Calculated properties

We ran PET-MAD-S 1.6 (machine-learned potential) on Nb$_{2}$W$_{3}$ (C2/m) and found that its lowest Γ-point phonon frequency excluding acoustic modes (imaginary reported as negative) is 108.1 cm-1.

When ordered Mg$_{0.75}$Zn$_{0.25}$O (C2/m) (biaxially strained by +0.5% in the (001) plane) is calculated with PET-OMat-S (machine-learned potential) (remark: without LO-TO splitting), the top zone-centre optical mode is 535 cm-1.

We ran RPBE on a sheet of SnZrSe$_{4}$ (biaxially strained in plane by +2%) and found that its mean density of states in a window of roughly ±0.2 eV centred on E$_{F}$ is 0.192 states/eV per atom.

We ran MACE-MPA-0+D3(BJ) (machine-learned potential) on Zn$_{2}$CdMg$_{3}$S$_{6}$ (P3m1) and found that its enthalpy of formation is -1.1 eV atom⁻¹.

As measured, FeCo (Pm-3m) has a volume of 11.66 Å³/atom (diffraction). When α′-FeCo is calculated with SevenNet-l3i5 (machine-learned potential), the volume is 11 Å³/atom.

When RbLaSi2O6 (P4/mmm) is calculated with DFT-PBEsol, the D$_{calc}$ is 6.183 g/cm3, the average nearest-neighbor distance is 1.980 Å, the unit cell dimension a is 3.701 Å, the lattice parameter c is 7.381 Å and the mean bond length between the Si site and its 6 nearest neighbours is 1.856 Å.

We ran MACE-MPA-0 (machine-learned potential) on GaRu$_{2}$ (Cmmm) and found that its enthalpy of formation is 0.2 eV atom⁻¹.

When Cd$_{2}$Mg$_{2}$TeSe$_{3}$ (R3m) (in the unit cell of Mg$_{2}$Zn$_{2}$TeSe$_{3}$) is calculated with PET-OMat-S (machine-learned potential) (remark: without LO-TO splitting), the top zone-centre optical mode is 351 cm-1.

We ran DFT-r2SCAN on Y$_{3}$LaO$_{6}$ (R3) (biaxially strained by +2.4% in the (0001) plane) and found that its effective mass of electrons is 0.61 m0.

When ordered KCl$_{0.5}$Br$_{0.5}$ (R$\bar{3}$m) (biaxially strained by -1.6% in the (0001) plane) is calculated with DFT-PBE, the E(ε) − E(0) is 1.419 meV/atom and the half-trace of the in-plane stress tensor (compression negative) is -0.388 GPa.

We ran DFT-r2SCAN on InBAsSb (P3m1) and found that its enthalpy of formation is 0.1 eV atom⁻¹.

We ran DFT-PBEsol on NbVK$_{2}$O$_{6}$ (P4/mmm) (in the unit cell of K$_{2}$TaNbO$_{6}$) and found that its average nearest-neighbor distance is 2.124 Å and its mean bond length between the V site and its 6 nearest neighbours is 1.970 Å.